Calculated properties

When iron [No. 225] is calculated with CHGNet 0.3.0 (machine-learned potential), the volume is 10.7 Å³ per atom. Experiment gives it a volume of 11.58 Å³/atom (diffraction).
When RuScAl2O6 [No. 146] is calculated with revPBE, the magnetic moment is 0.10 μB per atom.
When rock-salt NbC [Fm-3m] is calculated with MACE-MPA-0 (machine-learned potential), the volume is 11.4 Å³ per atom. Measurements on it find a volume of 11.16 Å³/atom (diffraction).
We ran DFT-PBE on cubic magnesium stannide (sheared by +1.5% between the [001] and [110] axes) and found that its calculated band gap is 0.00 eV. Experiment gives unstrained Mg2Sn (C1, Fm-3m) a band gap of 0.33 eV.
When CoAu2In3 [P3m1] is calculated with DFT-PBEsol, the density is 11.41 g/cm³, the mean distance to the nearest neighbour is 2.741 Å, the lattice constant a is 3.216 Å, the lattice constant c is 12.96 Å and the mean distance from the Co site to its 6 nearest neighbours is 2.610 Å.
When VPtSSe3 [No. 156] ((0001) in-plane biaxial strain of -1.5%) is calculated with PBE+D3(BJ), the magnetic moment is 0.20 μB per atom.
When MnPt5Ni6 [No. 123] ((001) in-plane biaxial strain of -2%) is calculated with DFT-PBEsol, the density of states within about 0.4 eV of the Fermi level is 1.443 states/eV per atom, the spin polarisation near the Fermi level is -20.42 %, the largest spin moment on one atom is 3.267 μB, the energy relative to the unstrained cell is 8.400 meV/atom and the mean in-plane stress, positive in tension is -5.790 GPa.
When CaAlMn2Bi4 [No. 25] (using the CaMgMn2Bi4 cell parameters) is calculated with DFT-PBEsol (remark: doubtful), the density of states within about 0.2 eV of the Fermi level is 0.619 states/eV per atom.
When CdMn2Te3 [No. 156] (uniaxial strain ∥ [0001]: +1%) is calculated with DFT-PBEsol, the magnetic moment is 0.00 μB per atom.
We ran PBE+D3(BJ) on tungsten triselenide [No. 130] (ε_biax = -3% in the (001) plane, all other strains zero) and found that its mean distance to the nearest neighbour is 2.333 Å, its shortest distance from W to its first shell of neighbours is 2.247 Å and its longest distance from W to its first shell of neighbours is 2.419 Å.
When Sr2TiSnO6 [No. 225] (using the Sr2ZrSnO6 cell parameters) is calculated with DFT (r2SCAN), the mean distance to the nearest neighbour is 2.196 Å and the mean distance from the Ti site to its 6 nearest neighbours is 2.008 Å.
When Hf2Au [I4/mmm] (+4.5% biaxial strain in the (001) plane) is calculated with DFT (LDA), the density of states within about 0.2 eV of the Fermi level is 0.608 states/eV per atom and the mean Fermi velocity is 3.536 10⁵ m/s.